Computed values

| crystal | space group | case | measured | method | remark | work function [eV] |
|---|---|---|---|---|---|---|
| NiAuSnBi | P3m1 | (11-20) surface, 8.4 Å film | - | r2SCAN meta-GGA | - | 4.50 |
| Ti$_3$Rh$_2$Pt$_2$ intermetallic | #12 | (001) facet, d$_{slab}$ = 6.3 Å | - | r²SCAN+SOC | - | 4.51 |
| zirconium rhenium sulfide (ZrReS$_4$) | - | free-standing 2D crystal | - | rev-vdW-DF2 | - | 5.81 |
| WTi2VC4 | - | (11-20) film, about 8 Å thick, with Nb for the outermost Ti | - | GGA-PBEsol | - | 4.24 |
| Mn$_2$Fe$_3$Ni$_2$ intermetallic | #12 | (100) facet, d$_{slab}$ = 9.9 Å | - | HSE06 hybrid DFT | not the ground state; doubtful | 4.03 |
| Y$_2$IrNi intermetallic | #11 | (100) facet, d$_{slab}$ = 5.2 Å | - | r2SCAN meta-GGA | - | 2.76 |
| Hf3ZrPd2 | P4mm | (110) surface, 9.3 Å film | - | rev-vdW-DF2 | - | 4.11 |
| MoCoNi$_2$ intermetallic | - | film with its surfaces parallel to the (001) planes, approximately 8 Å in thickness, {0001}-oriented in the parent hexagonal frame, platinum in place of the outermost cobalt | - | r2SCAN meta-GGA | - | 5.30 |
| magnesium lanthanum palladium germanide (MgLaPd$_2$Ge$_2$) | #164 | (10$\bar{1}$0) facet, d$_{slab}$ = 7.5 Å | - | GGA-PBEsol | - | 4.56 |
| FeCo$_3$Pd$_3$ intermetallic | #44 | (010) facet, d$_{slab}$ = 7.1 Å | - | GGA-PBEsol | - | 4.77 |
| nickel silicide (Ni$_4$Si) | #87 | (110) facet, d$_{slab}$ = 15.3 Å | - | HSEsol | - | 4.43 |
| CaMgAuIn intermetallic | #12 | (110) facet, d$_{slab}$ = 4.1 Å | - | HSE06 hybrid DFT | - | 2.96 |
| Ti$_3$RhPt$_2$ intermetallic | #123 | (110) facet, d$_{slab}$ = 8.0 Å | - | r²SCAN+SOC | - | 4.12 |
| nickel gold silicide (Ni$_4$Au$_2$Si$_7$) | - | film with its surfaces parallel to the (001) planes, thickness ≈ 8 Å, Co substituted for the outermost Ni | - | r2SCAN meta-GGA | - | 4.84 |
| YPd$_2$Au$_8$ intermetallic | - | film with its surfaces parallel to the (100) planes, roughly 7 angstroms thick, using the ordered phase's crystallographic axes, outermost gold atoms replaced by lithium | - | HSE06 hybrid DFT | - | 3.89 |
| lanthanum palladium nickel antimonide (LaPdNiSb$_2$) | #129 | (100) facet, d$_{slab}$ = 4.6 Å | - | BEEF-vdW | - | 4.29 |
| Sr$_2$CaAu intermetallic | #62 | (010) facet, d$_{slab}$ = 10.3 Å | - | MS-PBEl | - | 2.50 |
| BaSr$_2$Au$_6$ intermetallic | #191 | (10$\bar{1}$0) facet, d$_{slab}$ = 21.4 Å | - | r2SCAN meta-GGA | - | 3.52 |
| Ag$_4$CuIn intermetallic | #123 | (110) facet, d$_{slab}$ = 6.3 Å | - | r²SCAN+D3(BJ) | - | 4.37 |
| titanium ditelluride | #166 | free-standing 2D crystal, 4 ML | TiTe2 (1T-CdI2 type, P-3m1): work function 5.5 eV ((001) face, very-low-energy electron diffraction) | mBEEF | - | 5.13 |
| KPrTe4 | P4/nbm | (100) surface, 10.2 Å film | - | GAM | - | 4.35 |
| ytterbium gold silicide (YbAu$_2$Si$_2$) | #139 | (100) facet, d$_{slab}$ = 8.5 Å | - | GGA-PBEsol | - | 4.34 |
| Sc3NiCu2 | Cmmm | (010) surface, 20.2 Å film | - | r²SCAN+rVV10 | - | 3.61 |
| RuRh$_2$Pt$_6$ intermetallic | #12 | (100) facet, d$_{slab}$ = 8.2 Å | - | GGA-PBEsol | - | 5.21 |